Simulation summary

compound, space group, system, method, remark, result, experiment
potassium tantalum nitride (KTaN2), No. 122, -, GW (G₀W₀@PBEsol), -, calculated band gap E_g 3.52 eV, "KTaN2 (Pbca): band gap = 2.5 eV (powder, diffuse reflectance)"
Y2ZnIn intermetallic, No. 123, uniaxial strain ∥ [001]: +1.2%, LAK, -, average volume per atom 25.8 A^3/atom, -
Hf2ZrSe2Te4, No. 156, -, HSE06+D3(BJ), -, second-order elastic constant C33 62.57 GPa; second-order elastic constant C44 23.28 GPa; polycrystalline Poisson's ratio ν (Hill average) 0.184, -
LaScZn2, Fm-3m, -, HSE06, -, Fermi velocity averaged over the Fermi surface 3.627 10⁵ m/s, -
NbRhGe, F-43m, +0.5% uniaxial strain along [110], PBEsol, -, average volume per atom 17.2 A^3/atom, -
potassium yttrium niobium oxide (KY2NbO6), No. 12, -, PBEsol, -, compression modulus 115 GPa, -
RbNaH2Cl4, No. 97, -, SevenNet-0 (machine-learned potential), -, average volume per atom 23.6 A^3/atom, -
YIn2ScO6, P1, -, vdW-DF3-opt1, doubtful, harmonic average of the effective mass of holes over crystal directions 3.278 m₀, -
ordered LaSn0.25Ge0.75, No. 8, "-3% biaxial strain parallel to (010), zero out-of-plane strain", PET-OMat-S (machine-learned potential), -, total energy per atom referenced to zero strain 24.02 meV atom⁻¹; mean in-plane stress (negative in compression) -4.702 GPa, -
Zn2SnGeN4, I-4, -, r2SCAN, -, harmonic average of the effective mass of holes over crystal directions 0.315 m₀, -
Ba2ZnCd3Al2Si2, C2, -, r2SCAN+D3(BJ), -, density of states within about 0.4 eV of the Fermi energy 0.287 states/eV per atom, -
ordered NbAs0.125P0.875, No. 35, under biaxial strain of +0.8% in the (010) plane, HSE12s, -, average volume per atom 15.9 A^3/atom, -
potassium lanthanum cesium iodide (KLaCs2I6), No. 146, -, PBEsol, -, calculated band gap E_g 3.41 eV, -
ordered Al0.5Ga0.5Te, No. 8, -, HSE06+D3(BJ), -, "calculated direct gap E_g,dir 1.924 eV", -
TaMo2Si2C5, No. 156, -, HSE06, -, "second-order elastic constant C44 51.61 GPa; polycrystalline Poisson's ratio ν (Hill average) 0.336; longitudinal acoustic velocity (polycrystalline average) 7.155 km/s; speed of sound (shear waves, polycrystal) 3.552 km/s; Debye temperature from elastic wave velocities 519.6 K", -
Pd6AgAu3Sn2 intermetallic, No. 8, -, AM05, -, density of states within about 0.4 eV of the Fermi energy 0.323 states/eV per atom, -
Ti3Mo2Al intermetallic, No. 123, -, BEEF-vdW, -, average volume per atom 16.1 A^3/atom, -
francium indium oxide (FrInO2), No. 122, -, PET-MAD-S 1.6+D3(BJ) (machine-learned potential), without LO-TO splitting, highest optical phonon frequency at Γ 666 cm^-1, -
ZrTiSnS6, P3m1, "+2% uniaxial strain along [11-20], other dimensions held", HSE06+D3(BJ), -, lowest optical-branch frequency at the BZ center (negative for an imaginary mode) 28.75 cm^-1, -
rocksalt magnesium selenide, No. 225, -, WC, doubtful: it includes the strain energy of another functional's geometry, heat of formation -1.28 eV atom⁻¹, "formation enthalpy = -272 kJ/mol (NaCl type (B1), 298 K)"
Li2Ga intermetallic, No. 63, uniaxial strain ∥ [010]: +2%, LDA (VWN), -, calculated band gap E_g 0.00 eV, -
silver cadmium selenide (Ag2CdSe4), No. 88, 6 GPa, r2SCAN, -, average volume per atom 21.0 A^3/atom, -
lanthanum platinum antimonide (LaPtSb), No. 194, -, mBEEF, -, heat of formation -1.36 eV atom⁻¹, -
RePt3 intermetallic, No. 139, -, r2SCAN, -, ab-plane electron-phonon resistivity at 300 K 8.724 μΩ·cm; phonon-limited electrical resistivity ρ_c at 300 K 22.33 μΩ·cm; dimensionless electron–phonon coupling λ_el-ph 0.334; electron mean free path at 300 K 7.660 nm, -